Calculated properties

crystal & space group & method & remark & result & expt. \\
\hline
Zr2Cr3Mn & C2/m & DFT-r2SCAN & metallic, and in good metals electrons carry most of the heat & bulk/shear modulus ratio 1.43; longitudinal sound velocity v_L 5.24 km/s; transverse speed of sound 3.15 km/s; Debye-averaged speed of sound 3.49 km/s; Debye temperature (Θ_D) 407 K; κ_min 0.99 W m⁻¹ K⁻¹ & - \\
Fe2Pd5Pt & Pbam & DFT-r2SCAN & - & Fe-site μ_spin magnitude (incl. SOC) 3.56 μB; Pd-site μ_spin magnitude (incl. SOC) 0.36 μB; Pt-site μ_spin magnitude (incl. SOC) 0.44 μB; net spin moment with SOC 9.05 μB per formula unit & - \\
Er1 P2 Se6 Tl1 & P2_1, monoclinic & DFT-HSE06 & 4f levels left out & calculated lowest direct bandgap 2.33 eV; bandgap calculated with spin–orbit coupling (SOC) 2.03 eV; calculated direct gap E_g,dir with spin-orbit coupling included 2.31 eV & band gap = 2.13 eV (powder, diffuse reflectance) \\
Am2 Cr1 O4 & I4/mmm, tetragonal & r2SCAN+U & - & volume 12.9 Å^3/atom & - \\
Ca3 Fe1 N3 & P6_3/m, hexagonal & DFT-r2SCAN & - & volume dependence of the magnetic moment, ∂ln m/∂ln V 0.27; bulk modulus (K) 84.0 GPa & - \\
Pd1 Ru2 Ti3 & P4/mmm, tetragonal & DFT-r2SCAN & - & shear modulus 66.2 GPa; Young's modulus E 179 GPa; Poisson's ratio (μ) 0.35; mass per unit volume 8.45 g/cm3; bulk modulus (K) 200 GPa; universal elastic anisotropy index 1.2 & - \\
N1 Sn1 Th1 & P4/nmm, tetragonal & DFT-HSE06 & - & bandgap calculated with spin–orbit coupling (SOC) 0.00 eV & - \\
Sr2Zn3Ge & Pmm2 & DFT-r2SCAN & - & CIELAB lightness L* 76; a* value -6; b* 17; CIELAB chroma C* 18 & - \\